With MACE-MPA-0 (machine-learned potential), we obtain for WFeCo2P2 (space group Pmn21) an average volume per atom of 11.4 Å3/atom.

With PBE+D3(BJ), we obtain for Bi2Sb4Se6Te3 (space group #12) an average volume per atom of 28.6 Å3/atom.

Calculations on ordered Hf0.25Zr0.75SiSe (space group #107) with PBEsol yield an average volume per atom of 17.9 Å3/atom.

Calculations on L12 Cu3Au (space group #221) with SevenNet-0 (machine-learned potential) yield an average volume per atom of 13.4 Å3/atom. In experiments on it, the volume is 13.08 Å³/atom (diffraction).

Calculations on Ru2FeMn3As3 (space group #38) with PBE yield an average volume per atom of 14.3 Å3/atom.

With SevenNet-l3i5 (machine-learned potential), we obtain for TiBiScRuO6 (space group R3) an average volume per atom of 12.5 Å3/atom.

Calculations on Cr2TiSi6 (space group #21) with MACE-MPA-0 (machine-learned potential) yield an average volume per atom of 12.6 Å3/atom.

With PET-OMat-S (machine-learned potential), we obtain for NbHfN2 (space group #187) an average volume per atom of 11.3 Å3/atom.

Calculations on TaNa2SbO6 (space group #14) with r2SCAN yield an average volume per atom of 11.5 Å3/atom.

With PBE, we obtain for ordered Mg0.5Zn0.5Te (space group #8) an average volume per atom of 32.0 Å3/atom.

With PET-OMAD-S (machine-learned potential), we obtain for ordered Cd0.5Hg0.5ZnPBr0.25Cl0.75 (space group #42) an average volume per atom of 24.7 Å3/atom.

Calculations on Ti3SiO8 (space group #115) with SevenNet-0 (machine-learned potential) yield an average volume per atom of 22.8 Å3/atom.

Calculations on CsH2PO4 (space group #11) with PBE yield an average volume per atom of 15.5 Å3/atom. When it is measured, the volume is 14.67 Å³/atom (diffraction).

Calculations on SrSi2 (space group #164) with PBEsol yield an average volume per atom of 22.9 Å3/atom. Experiment gives SrSi2 (P4332) a volume of 23.04 Å³/atom (diffraction).

With PBEsol, we obtain for Li2TaNbS6 (space group R3) an average volume per atom of 18.7 Å3/atom.

Calculations on M'-TaYO4 (space group #13) with PBE yield an average volume per atom of 12.6 Å3/atom. In the lab, it shows a volume of 12.21 Å³/atom (diffraction).

With PET-OMAD-S (machine-learned potential), we obtain for ordered Hf0.5Zr0.5Au2 (space group #12) an average volume per atom of 18.1 Å3/atom.

With PBEsol, we obtain for Ni4PtRuSi6 (space group #121) an average volume per atom of 13.4 Å3/atom.

Calculations on SnCdLi2 (space group #225) with PBE yield an average volume per atom of 19.1 Å3/atom.

Calculations on YScInN3 (space group I4mm) with PET-MAD-S 1.6+D3(BJ) (machine-learned potential) yield an average volume per atom of 12.8 Å3/atom.

Calculations on Ni4AgCuSnSb (space group I-4m2) with LDA yield an average volume per atom of 13.3 Å3/atom.

Calculations on Si2GeC (space group #186) with r2SCAN yield an average volume per atom of 15.2 Å3/atom.

With r2SCAN, we obtain for ordered Si0.25Ge0.75 (space group #115) an average volume per atom of 22.0 Å3/atom.

Calculations on AsP3 (space group #166) with PBE+D3(BJ) yield an average volume per atom of 17.0 Å3/atom.